First-principles data

* YbAu2 in P6/mmm: OFR2 (remark: 4f levels left out) calculated VBM–CBM gap 0.0 eV
* CuMo in No. 62: LDA (remark: doubtful: it includes the strain energy of another functional's geometry) structural energy difference relative to the Pmma form 9.34 meV/atom
* wurtzite-derived N3PZn2: HSE (remark: doubtful: it includes the strain energy of another functional's geometry) formation energy per atom -0.5 eV/atom
* Cr2CuPt in No. 123: GGA-PBEsol lattice parameter a 3.603 Å, c-axis length 3.898 Å, mass density 11.90 g/cm^3, nearest-neighbor distance averaged over all atoms 2.548 Å
* Sc3P2Bi in P63/mmc, -3% uniaxial strain along [0001]: r²SCAN mean atomic volume 21 Å3/atom
* Mo2S2SeTe in P3m1, -3% biaxial strain in the (0001) plane: MACE-MPA-0+D3(BJ) (machine-learned potential) lowest ω_opt(Γ) (< 0 if imaginary) 17.87 cm-1
* C16H8Br2N2O2 in No. 14: rVV10 (remark: without LO-TO splitting) ω_max(Γ) 3313 cm-1; vs measured: highest zone-centre phonon 3283 cm⁻¹ (powder, infrared absorption in KBr)
* NbNi5 in C2/m: r²SCAN mass density 9.293 g/cm^3, nearest-neighbor distance averaged over all atoms 2.488 Å, lattice parameter a 8.067 Å, cell length b 3.551 Å, c-axis length 5.101 Å, β angle of the conventional unit cell 109.1 deg
* NiSn2U in No. 129: AM05 (remark: not the ground state; doubtful: it includes the strain energy of another functional's geometry) formation energy per atom -0.1 eV/atom
* Al3Co4Ti in No. 139: MGGAC net magnetization 0.2 Bohr magnetons per atom
* IrLaPtSi2 in No. 129: GGA-PBEsol mean atomic volume 18 Å3/atom
* gamma′-trinickel aluminide in No. 221: GGA-PBEsol θD from elastic constants 522.1 K; vs measured: Debye temperature 462 K (from elastic constants, from measured elastic constants)
* BiIn2Ni3 in No. 191, P6/mmm ordered phase, 67% dissimilar pairs: GGA-PBEsol mean atomic volume 17 Å3/atom
* Ti4TaC5 in I4/m, at 15 GPa: WC density of states within about 0.2 eV of the Fermi energy 0.218 states/eV per atom
* WCu8 in I4/mmm: HSE calculated VBM–CBM gap 0.0 eV
* C4F6 in R-3m, at 3 GPa: LDA mean atomic volume 10 Å3/atom
* layered perovskite O4Sr2V: r²SCAN lattice parameter a 3.801 Å, c-axis length 12.72 Å, mass density 5.243 g/cm^3, nearest-neighbor distance averaged over all atoms 2.100 Å; vs measured: a = 3.837, c = 12.576 Å (K2NiF4 type, powder, X-ray and neutron diffraction)
* Ba2MgMoO6 in No. 225: r²SCAN (remark: doubtful: it includes the strain energy of another functional's geometry) formation energy per atom -2.9 eV/atom
* ordered Ga0.25Al0.75P0.5As0.5 in No. 38, (010)-plane biaxial strain: -1.6%: r²SCAN mean atomic volume 21 Å3/atom
* CGeSi4Sn2 in No. 6, P = 6 GPa: GGA-PBEsol mean atomic volume 19 Å3/atom
* ordered Ba0.5Sr0.5Cl2 in No. 123, (110)-plane biaxial strain: +0.8%: GGA-PBEsol (remark: doubtful) electron band mass 0.51 m_0
* PtCu3 in Pmm2, -2% uniaxial strain along [010]: LDA+SOC density of states within about 0.2 eV of the Fermi energy 0.354 states/eV per atom, average Fermi velocity 5.653 10⁵ m/s
* GaMgNi2 in No. 221: r²SCAN mass density 6.877 g/cm^3, nearest-neighbor distance averaged over all atoms 2.476 Å, lattice parameter a 5.889 Å
* CoAg2CuSn4 in P3m1: r²SCAN+rVV10 density of states within about 0.2 eV of the Fermi energy 0.390 states/eV per atom
* B4Mn2Nb in No. 71: PET-OMat-S (machine-learned potential) (remark: without LO-TO splitting) ω_max(Γ) 786 cm-1
* Al6CuRu2 in No. 12, Immm ordering: rev-vdW-DF2 density of states within about 0.4 eV of the Fermi energy 0.477 states/eV per atom
* cadmium zirconate in No. 62: SOGGA (remark: without LO-TO splitting) ω_max(Γ) 746 cm-1
* Al4CoCuTi2 in No. 166: SevenNet-0 (machine-learned potential) mean atomic volume 14 Å3/atom
* Cd2ZnSb2 in P3m1, on the lattice of Mg2ZnSb2: GGA-PBEsol bulk modulus 62 GPa
* ordered Ga0.25Al0.75Sb0.25As0.75 in No. 156: SCAN0 calculated VBM–CBM gap 1.5 eV
* AuK3O2TeTl2 in No. 115: r²SCAN+D3(BJ)-ATM electron band mass 0.59 m_0
* C4SiTaTi2 in No. 156, (10-10)-plane biaxial strain: -4.5%: r²SCAN+rVV10 mean atomic volume 12 Å3/atom